First-principles data

With PBEsol, we obtain for HfZr$_2$NbO$_8$ (P$\bar{4}$m2, tetragonal) ((110) plane strained biaxially by -3%) a volume per atom of 10.3 Å^3/atom.
Calculations on Li$_2$TaNbO$_6$ (C2/m, monoclinic) with LDA yield a volume per atom of 11.4 Å^3/atom.
Calculations on Mg7Li (P-6m2) (-1.5% biaxial strain in the (0001) plane) with vdW-DF-C09 yield a volume per atom of 21.5 Å^3/atom.
Calculations on rutile SnO$_2$ with PBE yield a volume per atom of 12.6 Å^3/atom. Measurements on it find a volume of 11.92 Å³/atom (diffraction).
Calculations on GaB$_5$P$_6$ (Cm, monoclinic) with MACE-MPA-0 (machine-learned potential) yield a volume per atom of 12.8 Å^3/atom.
With PBEsol, we obtain for Sc5Al2As7 (C2/m) a volume per atom of 19.5 Å^3/atom.
Calculations on AuGaTe$_2$ (C2/m, monoclinic) with r²SCAN yield a volume per atom of 24.3 Å^3/atom.
With MACE-MPA-0 (machine-learned potential), we obtain for WO$_2$ (Cmcm, orthorhombic) (remark: doubtful) a volume per atom of 10.6 Å^3/atom. Experiment gives WO2 (P21/c) a volume of 11.09 Å³/atom (diffraction).
Calculations on 8H-ZnS ((0001) plane strained biaxially by +0.8%) with PBE yield a volume per atom of 20.4 Å^3/atom. As measured, unstrained ZnS (8-layer polytype, P63mc) has a volume of 19.71 Å³/atom (diffraction).
Calculations on Cr3Te4 (C2/m) with MACE-MPA-0 (machine-learned potential) yield a volume per atom of 24.9 Å^3/atom.
With PBE, we obtain for Na$_3$SbSe$_3$ (P2$_1$3, cubic) a volume per atom of 26.8 Å^3/atom.
Calculations on α-KHF$_2$ (I4/mcm, tetragonal) (+0.75% [110] uniaxial strain) with MACE-MPA-0+D3(BJ) (machine-learned potential) yield a volume per atom of 14.0 Å^3/atom. Measurements on unstrained KHF2 (I4/mcm) find a volume of 13.68 Å³/atom (diffraction).
Calculations on IrAl$_5$ (R$\bar{3}$c, rhombohedral) with PBEsol yield a volume per atom of 14.9 Å^3/atom.
Calculations on InNbS4 (R-3m) with LDA yield a volume per atom of 19.4 Å^3/atom.
Calculations on AlGaAs$_2$ (Pm, monoclinic) with PBE+D3(BJ) yield a volume per atom of 23.0 Å^3/atom.
Calculations on Zn3S2Se (I-4m2) with LDA yield a volume per atom of 19.7 Å^3/atom.
With CHGNet 0.3.0 (machine-learned potential), we obtain for B20 RuSi ((001) plane strained biaxially by +1.5%) a volume per atom of 13.1 Å^3/atom.
Calculations on HfSiO4 (Cmmm) with PBEsol yield a volume per atom of 10.2 Å^3/atom. When HfSiO4 (I41/amd) is measured, the volume is 10.73 Å³/atom (diffraction).
Calculations on Pb$_3$Cd$_2$Se$_5$ (C2/m, monoclinic) ((001) plane strained biaxially by +1%) with PBEsol yield a volume per atom of 26.2 Å^3/atom.
Calculations on HfZrNb$_2$O$_8$ (C222, orthorhombic) with r²SCAN yield a volume per atom of 13.7 Å^3/atom.
With GFN1-xTB (tight binding), we obtain for SnSiGe$_2$ (R3m, rhombohedral) a volume per atom of 25.5 Å^3/atom.
With rSCAN, we obtain for Pb4MoWCr2O12 (I4/mmm) (remark: not the ground state; doubtful) a volume per atom of 12.3 Å^3/atom.
Calculations on ZrSSe (P$\bar{3}$m1, trigonal) (pressurized to 2 GPa) with optB88-vdW yield a volume per atom of 23.2 Å^3/atom.
With PET-OMat-S (machine-learned potential), we obtain for AuCo4GaS8 (F-43m) (at 2 GPa) a volume per atom of 16.0 Å^3/atom.
Calculations on hexagonal CdS with LDA yield a volume per atom of 24.4 Å^3/atom. When it is measured, the volume is 25.12 Å³/atom (diffraction).
With WC, we obtain for RuNiCuAl (P4mm, tetragonal) (-2% [001] uniaxial strain) a volume per atom of 12.1 Å^3/atom.
With RPBE, we obtain for rock-salt TiN ((001) plane strained biaxially by +1%) a volume per atom of 10.0 Å^3/atom. In experiments on unstrained TiN (Fm-3m), the volume is 9.49 Å³/atom (diffraction).
With PBE, we obtain for orthorhombic Cs4HFBr2 (Cmmm, #65) (-1.2% biaxial strain in the (010) plane) a volume per atom of 37.6 Å^3/atom.
Calculations on Ba3CdV2O9 (P-3m1) with PBE+U yield a volume per atom of 13.8 Å^3/atom.
Calculations on WMo$_3$ (Pmma, orthorhombic) (+3.6% [001] uniaxial strain) with PET-MAD-S 1.6 (machine-learned potential) yield a volume per atom of 16.1 Å^3/atom.
Calculations on SnZrNb$_2$S$_8$ (P3m1, trigonal) with PBE+D3(BJ) yield a volume per atom of 20.2 Å^3/atom.
Calculations on Ga$_2$PAs (Cm, monoclinic) with PBE yield a volume per atom of 22.2 Å^3/atom.